| Crystal | Space group | Case | Method | Remark | Net magnetic moment [μB/atom] | observed |
|---|---|---|---|---|---|---|
| MgMnRh4O8 | F-43m | - | RPBE | - | 0.4 | - |
| Ba2RuNbO6 | P4/mmm | - | PBE | - | 0.1 | - |
| TiClF | P6_3/mmc | (11-20)-oriented surface, slab thickness = 6.1 Å | PBEsol | - | 0.2 | - |
| Fe2PtPd | Pmmm | (110) surface, 6.5 Å film | PBEsol | - | 1.7 | - |
| Fe2CoCu | Pmmm | (110)-oriented surface, slab thickness = 8.0 Å | RPBE | - | 1.6 | - |
| fcc nickel | - | (001)-oriented surface, slab thickness = 10.4 Å | PBE | doubtful | 0.7 | - |
| KTiPBr | R3m | (11-20) surface, 5.7 Å film | PBEsol | doubtful: the cells may differ in a second way, such as a distortion that only some of them made, so their differences needn't come from the stated change | 0.1 | - |
| CoNiAl2 | P4/mmm | - | PW91 | - | 0.1 | - |
| Co2Pt3Ni | C2/m | (100)-oriented surface, slab thickness = 13.1 Å | PBEsol | - | 0.9 | - |
| D022 VPt3 | - | - | PBEsol | - | 0.1 | saturation moment per atom = 0.025 μB (4.2 K, high-field magnetization to 150 kOe) |
| CdO | - | (110) film, about 9 Å thick, with Cu for the outermost Cd | r2SCAN | - | 0.2 | - |
| monoclinic Cr3Te4 | - | (110)-oriented surface, slab thickness = 11.2 Å | PBEsol | - | 1.4 | - |
| NaLiCr2F8 | Immm | - | PBE+U | - | 0.5 | - |
| MnNi2Al | Fm-3m | (110)-oriented surface, slab thickness = 8.1 Å | PBEsol | - | 1.0 | - |
| Fe2TaVO8 | Amm2 | - | r2SCAN | - | 0.8 | - |
| AlVSe2Te2 | Pm | nanosheet, thickness of 2 layers | vdW-DF-C09 | - | 0.1 | - |